compound; space group; functional; remark; result; measured
TaBiO4; No. 15; r2SCAN meta-GGA; -; "theoretical direct band gap 3.05 eV; theoretical band gap with SOC 2.39 eV"; "TaBiO4 (P-1): band gap 2.77 eV (powder, UV-visible diffuse reflectance); TaBiO4 (P-1): band gap 3.06 eV (powder, UV-vis diffuse reflectance)"
Al2MnO4; No. 74; r2SCAN meta-GGA; -; mean Mn spin magnetic moment including the spin polarization it induces 4.94 μB; -
Al9Ni2Ba; No. 191; r2SCAN meta-GGA; -; "absorptive part of the interband relative permittivity at 0.5 eV 52; absorptive part of the interband relative permittivity at 0.75 eV 28; absorptive part of the interband relative permittivity at 1 eV 20; absorptive part of the interband relative permittivity at 1.25 eV 31; absorptive part of the interband relative permittivity at 1.5 eV 34; absorptive part of the interband relative permittivity at 2 eV 35"; -
saltonseaite (MnNaK3Cl6); -; r2SCAN+U+rVV10; -; magnetization M 0.00 μ_B/atom; -
Mn3Sc2; No. 64; r2SCAN meta-GGA; metallic, and in good metals electrons carry most of the heat; "bulk/shear modulus ratio 1.86; longitudinal sound velocity 4.62 km s⁻¹; shear-wave speed cs 2.59 km s⁻¹; average speed of sound 2.88 km s⁻¹; θ_Debye 325 K; minimum phonon thermal conductivity 0.78 W/m·K"; -
AgCuHgGeTe4; I-4; r2SCAN+rVV10; -; "stiffness coefficient c11 66.6 GPa; stiffness coefficient c12 43.0 GPa; stiffness coefficient c13 43.8 GPa; stiffness coefficient c33 60.7 GPa; stiffness coefficient c44 25.1 GPa; stiffness coefficient c66 23.6 GPa"; -
Li4PtGaO6; C2; r2SCAN meta-GGA; -; average volume per atom 8.9 A^3/atom; -
AlAg4La; No. 65; r2SCAN meta-GGA; -; "free-carrier plasma frequency 4.79 eV; Fermi-surface rms average of vF 6.38 ×10⁵ m/s; resistivity–mean free path product (ρλ) 14.4 ×10⁻¹⁶ Ω m²; ωp,min 4.11 eV; Drude plasma energy (maximum over directions) 5.22 eV; figure of merit ρλ along the optimal transport axis 12.1 ×10⁻¹⁶ Ω m²"; -
PrBS3; No. 33; r2SCAN meta-GGA; -; "stiffness coefficient c44 40.1 GPa; stiffness coefficient c55 35.3 GPa; stiffness coefficient c66 28.0 GPa"; -
SrHgRe2O8; C2/m; r2SCAN+rVV10 shifted to the HSE06 gap; -; "direct absorption onset at α = 1 μm⁻¹ 3.34 eV; theoretical absorption onset relative to the band gap 0.01 eV; direct absorption onset at α = 10 μm⁻¹ 3.66 eV; coefficient of direct absorption for 589 nm light 0.00 per μm; limiting efficiency of a 0.5-micrometre-thick solar cell based on the direct absorption spectrum 2.0 %"; -
Rh7Mg4P6; No. 229; r2SCAN meta-GGA; -; "450 nm reflectance 54 %; 550 nm reflectance 56 %; 633 nm reflectance 57 %; 650 nm reflectance 56 %"; -
V3Si2O8; Pc; r2SCAN+U; -; magnetization M 0.00 μ_B/atom; -